DFT results

a rhombohedral Ba2N(10-11) slab in R-3m, #166 (16.8 Å thick) was studied in PW91 (remark: doubtful: it includes the strain energy of another functional's geometry), where its surface energy equals 0.22 J/m2.

Experimentally, BN (cubic, F-43m) has an electron affinity of -0.3 eV. An isolated sheet of r-BN (layer number N = 1) was studied in r²SCAN, where its electron affinity equals 0.81 eV.

Neutral Vac_In (site 2 of 3) in trigonal ordered Sc0.5In0.5N in P3m1, #156 (supercell size: 36 atoms, reference: pure elements) was studied in vdW-DF (remark: doubtful: it includes the strain energy of another functional's geometry), where its formation energy equals 3.83 eV.

an orthorhombic ordered PtGe0.5Si0.5(100) slab in Pmn2_1, #31 (3.7 Å thick) was studied in GGA-PBE, where its mean distance to the nearest neighbour equals 2.463 Å, its distance between the film's outermost nuclei equals 2.990 Å and its shortest distance between two atoms equals 2.424 Å.

rhombohedral TiBiFe2O6 in R3, #146 was studied in r²SCAN (remark: not the ground state; doubtful: it includes the strain energy of another functional's geometry), where its formation energy equals -1.95 eV/atom.

Neutral Vac_K in cubic ordered KTa0.5Nb0.5O3 in Fm-3m, #225 (supercell size: 40 atoms, reference: pure elements) was studied in GGA-PBE (remark: doubtful: it includes the strain energy of another functional's geometry), where its formation energy equals 4.27 eV.

Neutral H_i in trigonal ordered Ge0.5Si0.5C in P3m1, #156 (36-atom simulation cell) was studied in GGA-PBE (remark: doubtful), where its calculated gap between filled and empty levels equals 0.204 eV.

Within PBE+D3, a neutral Ga vacancy in wurtzite GaP in P63mc (36-atom cell, Ga-rich) (remark: doubtful: it includes the strain energy of another functional's geometry) is found to have a formation energy of 4.24 eV.

a rock salt TiN(110) slab (7.4 Å thick) was studied in GGA-PBE, where its density of states within about 0.2 eV of the Fermi level equals 0.496 states/eV per atom.

a tetragonal BaRhAgAs2(100) slab in I-4m2, #119 (6.7 Å thick) was studied in GGA-PBE, where its surface energy equals 0.54 J/m2.

Neutral Sn_Ge (next to 2 Ge and 2 Sn) in orthorhombic ordered Sn0.25Ge0.75 in Fmm2, #42 (32-atom simulation cell) was studied in PW91, where its density of states within about 0.4 eV of the Fermi level equals 0.104 states/eV per atom.

An isolated sheet of alpha-GeSe in Pnma, #62 (layer number N = 1) was studied in rev-vdW-DF2, where its cleavage energy equals 0.48 J/m2.

Within r²SCAN, SiGe2N4 in I-42d is found to have an energy of mixing from Ge3N4 and Si3N4 in the I-43d structure of -4.248 meV/atom.

Within MACE-MPA-0 (machine-learned potential), a tetragonal IrCuAl4(100) slab in I422, #97 (12.2 Å thick) is found to have a surface energy of 1.55 J/m2.

Experimentally, bulk Ga2Se3 (β, Cc) has a band gap of 1.98 eV (300 K, electrical). a β-Ga2Se3(010) slab in Cc, #9 (11.7 Å thick) was studied in HSE06@PBE, where its calculated smallest direct gap equals 2.259 eV.

Within PBE0@PBE, a sheet of PbSnO2 in Imma (2 layers) is found to have a calculated smallest direct gap of 2.811 eV.

Experimentally, Pd3P2S8 (P-3m1) has a band gap of 2.12 eV. Pd3P2S8 in P-3m1 was studied in GGA-PBE, where its calculated widest gap near the Fermi level equals 1.454 eV and its calculated gap between filled and empty levels equals 1.454 eV.

Within r²SCAN, a rhombohedral ordered In0.5Ga0.5As0.5Sb0.5(11-20) slab in R3m, #160 (8.6 Å thick) is found to have a calculated smallest direct gap of 1.062 eV.

a hexagonal CuS(0001) slab (13.5 Å thick) was studied in GGA-PBEsol, where its work function equals 3.77 eV.

Neutral Vac_Te in a sheet of TiSTe (+3% in-plane biaxial strain, 36-atom supercell) was studied in HSE03 (remark: doubtful), where its ionization potential equals 5.22 eV.

Within r²SCAN, the (001) surface of molybdomenite (PbSeO3) (19.2 Å thick) is found to have a surface energy of 0.18 J/m2.

C_N in hexagonal Zr2AlN in P6_3/mmc, #194 (1-in-8 replacement) was studied in WC, where its density of states within about 0.4 eV of the Fermi level equals 0.375 states/eV per atom.

The (10-10) surface of ZrTaB2 in R-3m (4.8 Å film) was studied in GGA-PBE, where its density of states within about 0.2 eV of the Fermi level equals 0.681 states/eV per atom.

monoclinic ordered CrTiHf0.5Zr0.5N3 in C2, #5 was studied in GGA-PBE, where its density of states within about 0.4 eV of the Fermi level equals 0.379 states/eV per atom, its spin polarisation near the Fermi level equals -11.66 %, its largest spin moment on one atom equals 2.400 μB and its energy of mixing from CrTiZrN3 and CrTiHfN3 in the Imm2 structure equals 0.047 meV/atom.